According to PET-OMat-S (machine-learned potential), Cd4PdPt (P4/mmm, no. 123) has a cell volume per atom of 22.5 A^3/atom. According to DFT (PBEsol), Ta2Ir5Mn (Amm2) has a cell volume per atom of 14.4 A^3/atom. At the PET-MAD-S 1.6 (machine-learned potential) level, GaMgCuIr (I-4m2, no. 119) shows a cell volume per atom of 14.0 A^3/atom. According to HSE06 hybrid DFT, Ir2NbTiY (I-4m2, no. 119) has a cell volume per atom of 19.6 A^3/atom. At the HSE06 hybrid DFT level, CuLaF4 (P4/mmm, no. 123) shows a cell volume per atom of 14.9 A^3/atom. According to SevenNet-0+D3(BJ) (machine-learned potential), C2H9N4O4Bi (Cc, no. 9) has a cell volume per atom of 9.4 A^3/atom. At the r2SCAN meta-GGA level, Ni6HfGe6 (P6/mmm, no. 191) (under biaxial strain of +0.75% in the (0001) plane) shows a cell volume per atom of 13.4 A^3/atom. At the DFT (PBEsol) level, Zr8Zn2GaPd (P422) shows a cell volume per atom of 19.5 A^3/atom. At the PET-OMAD-S (machine-learned potential) level, Sn2CdPbTe4 (P2/m, no. 10) shows a cell volume per atom of 30.6 A^3/atom. At the PET-OMAD-S (machine-learned potential) level, Pt3Ru (P4/nmm, no. 129) shows a cell volume per atom of 14.6 A^3/atom. At the DFT (PBEsol) level, Zn5CoZr (P4/mmm, no. 123) (under biaxial strain of -2.4% in the (001) plane) shows a cell volume per atom of 15.1 A^3/atom. At the r2SCAN+rVV10 level, SnPtSSe3 (Pm) shows a cell volume per atom of 22.9 A^3/atom. According to HSEsol, NiPd5Si3 (I-4m2) (-0.5% uniaxial strain along [100]) has a cell volume per atom of 14.3 A^3/atom. According to PET-OMat-S (machine-learned potential), Al2Ag2S2TeSe (P1, no. 1) (P1 chemical order, 58% hetero-pairs) has a cell volume per atom of 24.9 A^3/atom. According to rVV10, C2H6Cd (P21/c, no. 14) (2 GPa) has a cell volume per atom of 9.1 A^3/atom. As measured, C2H6Cd (P21/c) at ambient pressure has a volume of 11.16 Å³/atom (150 K, diffraction). According to DFT (PBEsol), RhZnSi2 (P4/nmm, no. 129) (uniaxially strained by +3% along [010]) has a cell volume per atom of 14.4 A^3/atom. At the PET-OMAD-S (machine-learned potential) level, IrZrSi (P21/m, no. 11) shows a cell volume per atom of 15.8 A^3/atom. At the DFT (PBEsol) level, CuAuBa2As2 (P-6m2, no. 187) (6 GPa) shows a cell volume per atom of 23.4 A^3/atom. According to DFT (PBEsol), ZnAgZr6 (Pm-3, no. 200) has a cell volume per atom of 20.1 A^3/atom. According to HISS, NiRh2Ru7 (P3m1, no. 156) (under biaxial strain of -4.5% in the (0001) plane) has a cell volume per atom of 12.1 A^3/atom. At the r2SCAN meta-GGA level, A15 niobium-tin (Pm-3n, no. 223) (under biaxial strain of +1% in the (001) plane) shows a cell volume per atom of 18.8 A^3/atom. Measurements on unstrained Nb3Sn (Pm-3n) find a volume of 18.64 Å³/atom (diffraction). At the DFT (PBEsol) level, BaNa6Sb (R-3m) shows a cell volume per atom of 36.2 A^3/atom. At the DFT-LDA level, 2H-WTe2 (P63/mmc) (at 2 GPa) shows a cell volume per atom of 23.0 A^3/atom. According to rigid-ion Morse (force field), SnMg4SiO8 (P3m1, no. 156) (uniaxially strained by -1% along [1-100]) (remark: doubtful: this method may have relaxed the cell to another structure than the given one) has a cell volume per atom of 11.6 A^3/atom.